DFT results

Within hybrid DFT (HSE06), HfBa₂S₄ (I4/mmm, tetragonal) is found to have a theoretical band gap of 1.61 eV.
Within r²SCAN0+SOC, K2ZnSe2 (Ibam) is found to have a theoretical band gap of 4.08 eV. Measurements on K2ZnSe2 (Ibam) find a band gap of 3.4 eV (powder, diffuse reflectance).
rocksalt YN ([001] axis strained by +3%, remaining dimensions unchanged) was studied in GW (G₀W₀@HSE06), where its theoretical band gap equals 1.15 eV. When unstrained YN (Fm-3m) is measured, the band gap is 1.5 eV.
Within DFT-PBEsol, Cu3TaS2Te2 (Cmm2) (+3% uniaxial strain along [010], other dimensions held) is found to have a theoretical band gap of 1.12 eV.
Li₆NI₃ (P-3m1, trigonal) was studied in DD-RSH-CAM, where its theoretical band gap equals 3.67 eV.
Ag₂PdY₃ (P4/mmm, tetragonal) (1.5 GPa) was studied in hybrid DFT (HSE06), where its theoretical band gap equals 0.00 eV.
Within HSE03, Hf₂N₂Se (Immm, orthorhombic) is found to have a theoretical band gap of 2.70 eV.
HgTe (F-43m) (-4.5% biaxial strain in the (001) plane, other dimensions held) was studied in DFT (LDA), where its theoretical band gap equals 0.00 eV. As measured, unstrained HgTe (F-43m) has a band gap of 0 eV (a semimetal, at an unstated temperature).
Within r²SCAN+SOC, InPtRhTi (I-4m2, tetragonal) (with the lattice vectors of ScRhPtIn) is found to have a theoretical band gap of 0.00 eV.
PdCaH₄ (Immm, orthorhombic) was studied in hybrid DFT (HSE06), where its theoretical band gap equals 1.51 eV.
Within DD-PBE0, ZrHfLa₂O₇ (Cm, monoclinic) (10 GPa) is found to have a theoretical band gap of 4.95 eV.
Within hybrid DFT (HSE06), ordered LiCl₀.₅I₀.₅ (I-42d, tetragonal) is found to have a theoretical band gap of 5.51 eV.
Within hybrid DFT (HSE06), InZnAsSe (R3m, rhombohedral) ((0001)-plane biaxial strain: +1%) is found to have a theoretical band gap of 0.97 eV.
NbGaO₄ (C2/m, monoclinic) ((001)-plane biaxial strain: -1.5%) was studied in r²SCAN+D3(BJ)-ATM, where its theoretical band gap equals 4.09 eV.
Within hybrid DFT (HSE06), Sr2BN2Cl (R-3m) is found to have a theoretical band gap of 3.44 eV.
Within HISS, Ti₃B₂ (P4/mbm, tetragonal) (with the lattice vectors of V₃B₂) is found to have a theoretical band gap of 0.00 eV.